{"formula": "ordered AlP₀.₇₅As₀.₂₅", "sg": "Cm, No. 8", "xc": "GFN1-xTB (tight binding)", "K_0 [GPa]": 69}
{"formula": "ferroelectric LiNbO₃", "xc": "r²SCAN", "directional harmonic mean hole mass ⟨1/m_h*⟩⁻¹ [m0]": 1.806}
{"formula": "CsCl-type CuPd", "case": "at 3 GPa", "xc": "GGA-PBEsol", "remark": "doubtful", "DOS near E_F (about ±0.2 eV) [states/eV per atom]": 0.678}
{"formula": "CsLiMoO₄", "sg": "Cm, No. 8", "xc": "GGA-PBEsol", "average distance from the Cs site to the atoms in its nearest-neighbour shell [Å]": 3.214}
{"formula": "W", "sg": "Fm-3m", "xc": "GGA-PBE", "average volume per atom [Å³/atom]": 16.4, "experiment": "W (Im-3m): volume 15.85 Å³/atom (298 K, diffraction)"}
{"formula": "C₃Si₂Ta", "sg": "Cm, No. 8", "xc": "PET-OMat-S (machine-learned potential)", "lowest optical-branch frequency at the BZ center (negative for an imaginary mode) [cm-1]": -41.85}
{"formula": "AuNi₂Sn", "sg": "P4₂/mmc, No. 131", "xc": "r²SCAN", "DOS near E_F (about ±0.4 eV) [states/eV per atom]": 0.531, "total energy with respect to the Fm3̄m-ordered phase [meV/atom]": 61.62}
{"formula": "Fe₂O₁₅Sr₅V₃", "sg": "P3̄m1, No. 164", "xc": "PBE+U", "highest spin magnetic moment among all atomic sites [μB]": 4.190}
{"formula": "CaO₆PbSn₂", "sg": "P4/mmm, No. 123", "case": "at 8 GPa", "xc": "GGA-PBE", "average volume per atom [Å³/atom]": 13.1}
{"formula": "LaZn₂", "sg": "Imma, No. 74", "xc": "r²SCAN", "average volume per atom [Å³/atom]": 22.0, "experiment": "volume 23.00 Å³/atom (diffraction)"}
{"formula": "orthorhombic tridymite (O₂Si)", "sg": "C222₁, No. 20", "case": "ε_[100] = -0.8%, uniaxial", "xc": "SevenNet-l3i5+D3(BJ) (machine-learned potential)", "lowest optical-branch frequency at the BZ center (negative for an imaginary mode) [cm-1]": 55.90}
{"formula": "GeSiSn", "sg": "C2/m, No. 12", "case": "+1% (001) biaxial strain", "xc": "GGA-PBEsol", "longest Si–neighbour distance in the first coordination sphere [Å]": 2.595, "ε_zz (z normal to the (001) plane) [%]": -0.707}